| Compound | Space group | Case | Functional | Remark | Result | measured |
|---|---|---|---|---|---|---|
| MoSi3C4 | P3m1 | under +3% shear between [11-20] and [1-100] | GFN1-xTB (tight binding) | - | D(E) averaged from about 0.2 eV below to about 0.2 eV above EF 0.413 states/eV per atom; elastic strain energy 2.803 meV per atom; shear stress σs 2.631 GPa | - |
| tiemannite (HgSe) | - | - | DFT-PBE | - | bulk elastic modulus 42 GPa | bulk modulus = 51.7 GPa (zincblende) |
| rock-salt NaBr | Fm-3m | - | DFT (r2SCAN) | - | hole eff. mass (directional harmonic avg.) 1.040 m_e; m.p. 962.9 K | melting point = 750 °C |
| In5PSb4 | R3m | - | DFT-PBEsol | doubtful | D(E) averaged from about 0.2 eV below to about 0.2 eV above EF 0.050 states/eV per atom | - |
| CaIn2Si2 | P4mm | +2% biaxial strain parallel to (001) | MACE-MPA-0 (machine-learned potential) | - | elastic strain energy 2.277 meV per atom; mean in-plane normal stress in the tension-positive convention 0.606 GPa | - |
| GePbCSn | Pmm2 | - | DFT-PBEsol | - | cell volume per atom 23.0 A^3/atom | - |
| CrTaC2 | R-3m | - | SevenNet-0 (machine-learned potential) | - | cell volume per atom 10.0 A^3/atom | - |
| Hf2TiMoSi4 | Pmmm | at 6 GPa | revPBE | doubtful | D(E) averaged from about 0.2 eV below to about 0.2 eV above EF 0.569 states/eV per atom | - |
| Ge5SiN8 | R-3m | +1.5% biaxial strain in the (0001) plane | DFT-PBE | - | unit-cell parameter a 5.904 angstrom; cell length c 14.18 angstrom; crystal density 5.859 g/cm3; mean nearest-neighbour distance 1.943 angstrom; shortest center-to-vertex distance in the N coordination polyhedron 1.890 angstrom; first-shell N bond distance (max.) 2.021 angstrom | - |
| CaSnCd2Se4 | C2/m | at 12 GPa | DFT-PBE | - | computed band-gap energy 0.18 eV | - |
| wurtzite ZnTe | P63mc | - | DFT-PBE | - | CBM effective mass 0.08 m_e | ZnTe (F-43m): electron mass = 0.13 m_e |
| Ge3Si3N8 | Pm | +1.5% biaxial strain parallel to (100) | DFT-PBEsol | - | hole eff. mass (directional harmonic avg.) 1.146 m_e; elastic strain energy 6.058 meV per atom; mean in-plane normal stress in the tension-positive convention 5.655 GPa | - |
| CoAl | R-3m | ferromagnetic configuration | DFT (r2SCAN) | doubtful: it includes the strain energy of another functional's geometry | formation enthalpy -0.17 eV/atom | CoAl (Pm-3m): formation enthalpy = -0.561 eV per atom (give or take 0.03, by calorimetry, though another measurement gave -0.694 eV) |
| Ti4Si3Ge | Cmmm | - | PET-OMat-S (machine-learned potential) | - | energy relative to the Fmmm ordering -6.055 meV per atom | - |
| YInSi2O7 | C2 | - | DFT (r2SCAN) | doubtful: it includes the strain energy of another functional's geometry | formation enthalpy -3.04 eV/atom | - |
| HfZrMo2O8 | P2/m | - | PW91 | - | highest spin moment of any atom 1.799 μ_B | - |